Computed values

SevenNet-l3i5 (machine-learned potential) run on InTlTeSe in Ima2 finished: formation energy = -0.46 eV per atom
r2SCAN+D3(BJ) run on SnZnO2 in P2_1/m, no. 11 finished: volume = 14.7 Å³ per atom
HSE06@PBE run on LiTaO3 in R-3c, no. 167 finished: computed band gap = 5.21 eV; vs observed: LiTaO3 (R3c): band gap = 4.53 eV (powder, diffuse reflectance)
DFT (PBEsol) run on LaMnFeGe2 in I-4m2, no. 119, +4.5% axial strain in the [110] direction finished: magnetic moment = 0.94 μB per atom
DFT (r2SCAN) run on ordered BaZr0.5Ti0.5O3 in P4/mmm, no. 123 finished: formation energy = -3.49 eV per atom
DFT (r2SCAN) run on GeZrO4 in Pmmn finished: electron effective mass = 0.31 electron masses
DFT (PBEsol) run on Ga2AlAs2Sb in Imm2 (remark: without LO-TO splitting) finished: highest zone-center phonon = 355 cm⁻¹
DFT (PBE) run on BaLa2ZrO6 in P2_1/c, no. 14 finished: computed band gap = 2.47 eV
DFT (r2SCAN) run on ordered MgSn0.5Si0.5O3 in R3, no. 146, +3% equibiaxial strain in (0001) finished: energy relative to the unstrained cell = 24.70 meV/atom, mean in-plane stress, positive in tension = 12.86 GPa
MACE-MPA-0 (machine-learned potential) run on Mn2NCl in P-4m2, no. 115 finished: bulk modulus = 69 GPa
non-SCC DFTB (tight binding) run on 21R-SiC finished: bulk modulus = 198 GPa; vs observed: SiC (phase not stated): bulk modulus = 224 GPa
DFT (PBE) run on AgNiCu2Al4 in Pmmm, no. 47, +4.5% equibiaxial strain in (001) finished: density of states within about 0.2 eV of the Fermi level = 0.256 states/eV per atom, mean in-plane stress, positive in tension = 1.795 GPa
PET-OMAD-S (machine-learned potential) run on orthorhombic MgSiN2 in Pna21, +0.5% biaxial strain in the (010) plane finished: energy relative to the unstrained cell = 0.436 meV/atom, mean in-plane stress, positive in tension = 1.319 GPa
MACE-MPA-0 (machine-learned potential) run on PbRu2NbO6 in P4/mmm, no. 123 finished: lowest optical phonon at the zone centre (negative if imaginary) = -279.8 cm⁻¹
DFT-LDA run on SnO in Pmn2_1, no. 31 (remark: doubtful: it includes the strain energy of another functional's geometry) finished: energy relative to the Cmce structure = -37.84 meV/atom
DFT (PBEsol) run on TaB2 in P63/mmc finished: volume = 9.6 Å³ per atom; vs observed: TaB2 (P6/mmm): volume = 8.93 Å³/atom (diffraction)
DFT (PBE) run on ordered SnS1.5Te0.5 in P3m1, no. 156 finished: density of states within about 0.2 eV of the Fermi level = 0.389 states/eV per atom
DFT-LDA run on ordered Na1.5Li1.5Sb in P3m1, no. 156 finished: computed band gap = 0.81 eV
DFT (r2SCAN) run on ordered LiTa0.5Nb0.5O3 in R3, no. 146 finished: lowest optical phonon at the zone centre (negative if imaginary) = 150.6 cm⁻¹, mean electronic relative permittivity = 4.800, long-wavelength refractive index (mean over directions) = 2.191, birefringence (extraordinary less ordinary index) = -0.019
DFT (PBEsol) run on Ti4Ru5Ni in P4/mmm, -0.5% biaxial strain in the (110) plane finished: lattice constant a = 3.052 Å, lattice constant c = 14.67 Å, density = 9.183 g/cm³, mean distance to the nearest neighbour = 2.581 Å, shortest distance from Ru to its first shell of neighbours = 2.533 Å, longest distance from Ru to its first shell of neighbours = 3.052 Å
DFT-LDA run on RuPt in R-3m finished: density of states within about 0.2 eV of the Fermi level = 1.355 states/eV per atom, mean Fermi velocity = 4.530 10⁵ m/s
PET-OMat-S+D3(BJ) (machine-learned potential) run on SnSi2O6 in C222, no. 21 finished: volume = 16.2 Å³ per atom
PET-OMAD-S+D3(BJ) (machine-learned potential) run on ordered In0.5Ga0.5Se0.5Te0.5 in R3m, no. 160 (remark: without LO-TO splitting) finished: highest zone-center phonon = 249 cm⁻¹
PBE+D3(BJ) run on ScNbP2Br2 in Pm, no. 6 finished: volume = 22.7 Å³ per atom